Computed values

According to PBEsol, Al2As5BIn2 [Cm] has a volume of 22.7 Å³/atom.
At the PBEsol level, LiO6RbTa2 [P4/mmm] shows a volume of 12.6 Å³/atom.
At the LDA level, Ag2AlCo [P3m1] (at p = 10 GPa) shows a density of states within about 0.2 eV of the Fermi level of 0.605 states/eV per atom, a mean Fermi velocity of 4.092 10⁵ m/s, a spin polarisation near the Fermi level of -33.24 % and a largest spin moment on one atom of 0.965 μB.
According to PBEsol, silver tetrachloroaluminate [P-42c] has an energy of formation of -1.20 eV/atom.
At the MACE-MPA-0 (machine-learned potential) level, Al2C3Ti5 MAX phase (+3% isotropic strain within the (0001) plane) shows an energy relative to the unstrained cell of 25.12 meV/atom and a mean in-plane stress, positive in tension of 9.590 GPa.
At the HSEsol level, Mo2Se7TeW2 [P3m1] shows a computed band gap of 0.95 eV.
At the r2SCAN level, Cr2I2OS [Pmm2] (at p = 3 GPa) shows a computed band gap of 0.57 eV.
At the PBEsol level, orthorhombic tridymite (silicon dioxide) [C2221] ((001) plane strained biaxially by +1.5%, remaining dimensions unchanged) (remark: without LO-TO splitting) shows a top optical phonon of 1239 cm-1. As measured, unstrained SiO2 (P42/mnm) has a highest zone-centre phonon of 966.2 cm⁻¹ (Raman).